Calculated properties

R8 Ge (space group R-3), substitutional gallium dopant (GaGe) (site 2 of 2), site fraction 1/32 / rev-vdW-DF2 (remark: doubtful: it includes the strain energy of another functional's geometry) / energy of substitution 0.07 eV
monoclinic NbW2CN2 (space group C2), neutral nitrogen interstitial (N_i), 24-atom host supercell / revPBE / density of states within about 0.4 eV of the Fermi energy 0.270 states/eV per atom
trigonal BeZn5O6 (space group P31m) / LDA (remark: doubtful: it includes the strain energy of another functional's geometry) / ΔE_mix vs. P63mc BeO and P63mc ZnO 12.03 meV per atom
Rh(110) surface, 8.0 Å thick film / PBEsol / workfunction 4.59 eV [measured: work function = 4.8 eV ((110) face)]
Li2Ga (space group Cmcm), (010) surface, 9.4 Å film / PBEsol / mean nearest-neighbour distance 2.689 Å / z_max − z_min of the slab's atomic positions 8.826 Å / closest atom–atom distance 2.601 Å
tetragonal ordered Sn0.5Ge0.5S2 (space group I4_1/a) / r²SCAN+D3(BJ)-ATM / average high-frequency dielectric constant 5.591 / directionally averaged long-wavelength refractive index 2.365
NbCo3 (space group P4/mmm), Pt substituting for Co (site 1 of 2), under -2% of biaxial strain in the (001) plane, 16.7% Pt / revPBE / density of states within about 0.4 eV of the Fermi energy 0.738 states/eV per atom / spin polarization P close to the Fermi level -38.67 % / net magnetic moment of the simulation cell (spin only) 2.455 μ_B / maximum atom-resolved spin moment 0.700 μ_B
monoclinic SrCd2P2 (space group C2/m) / r²SCANh / computed electronic band gap 1.82 eV [measured: SrCd2P2 (P-3m1): band gap = 1.29 eV (a direct gap, at 298 K, by photoluminescence, on a powder)]
trigonal YScInN3 (space group P3m1), neutral nitrogen interstitial (N_i), 24 atoms per supercell, pure elements as reference / PET-MAD-S 1.6 (machine-learned potential) / formation energy E_f 3.06 eV
orthorhombic AlSb (space group Cmc2_1), lead substituting for aluminum (PbAl), 1-in-16 doping, with +1.2% equibiaxial strain parallel to (11-20) / PBE / computed largest energy gap near the Fermi level 0.352 eV / computed energy of the lowest unoccupied state relative to the highest occupied state 0.000 eV [measured: undoped AlSb (zincblende, F-43m): band gap = 1.58 eV (300 K)]
Hf2ZrTi2N5 (space group C2/m) / r²SCAN+SOC / density of states within about 0.4 eV of the Fermi energy 0.377 states/eV per atom
tetragonal BaTi2As2O (space group P4/mmm), neutral titanium interstitial (Ti_i), 24 atoms per supercell, pure elements as reference / SevenNet-0 (machine-learned potential) / formation energy E_f 1.05 eV
orthorhombic In3As2Sb(100) surface (space group Imm2), 4.5 Å thick film / PBE / surface energy per unit area 0.32 J m⁻²
orthorhombic BiSbCl8 (space group Immm) / PBE+D3(BJ) (remark: doubtful: the cells may differ in a second way, such as a distortion that only some of them made, so their differences needn't come from the stated change) / mean nearest-neighbour (NN) distance of bismuth for a coordination number of 6 2.737 Å
tetragonal CuZnO2 (space group P-4m2), manganese substituting for zinc (MnZn), site fraction 1/8 / PBE (remark: doubtful) / c lattice constant 4.805 Å / ΔV/V (per-atom volumes) 1.940 %
triclinic Hg2Mg5ZnS4Te4 (space group P1) / MACE-MPA-0+D3(BJ) (machine-learned potential) / Hill shear modulus 11.08 GPa / isotropic Young's modulus in the Voigt–Reuss–Hill (VRH) scheme 30.42 GPa / largest normal-mode wavenumber at the simulation cell's Brillouin-zone center 339.4 cm⁻¹ / ΔE_mix vs. Cm HgZn3S2Te2 and Cm HgMg3S2Te2 14.70 meV per atom / νH 0.373 / polycrystalline P-wave velocity 3.443 km/s
HfZr3O8 (space group I-42m), Nb substituting for Zr (site 1 of 2), 1 in 6 / SCAN / net magnetic moment of the simulation cell (spin only) 1 μ_B / maximum atom-resolved spin moment 0.863 μ_B
tetragonal Ru3IrNi2Al6 (space group P4mm), zinc substituting for nickel (ZnNi) (site 2 of 2), site fraction 1/4 / SevenNet-l3i5 (machine-learned potential) / energy of substitution 0.88 eV
Te, film, in (10-11) orientation,, about 10 Å thick, with sulfur in place of the outermost tellurium / r²SCAN / ionization energy 5.55 eV
orthorhombic AlIn3AsSb3 (space group Amm2) / PBEsol / crystallographic density Dx 5.350 g/cm^3 / mean nearest-neighbour distance 2.688 Å / lattice parameter a 4.454 Å / b 8.961 Å / c lattice constant 12.62 Å / mean nearest-neighbour (NN) distance of aluminum for a coordination number of 4 2.652 Å
monoclinic HfZrSe2Te2 (space group Pm) / LDA / density of states within about 0.2 eV of the Fermi energy 0.221 states/eV per atom
orthorhombic VAsO5 (space group Pmn2_1), molybdenum substituting for arsenic (Mo_As), site fraction 1/4 / HSE03 / computed energy of the lowest unoccupied state relative to the highest occupied state 1.539 eV / net magnetic moment of the simulation cell (spin only) 1 μ_B / maximum atom-resolved spin moment 0.821 μ_B
orthorhombic Pb4HfZrTi2O12 (space group Imm2) / PBE (remark: doubtful) / me* 1.12 mₑ
GaAlNAs (space group P3m1) / TPSS / density of states within about 0.4 eV of the Fermi energy 0.082 states/eV per atom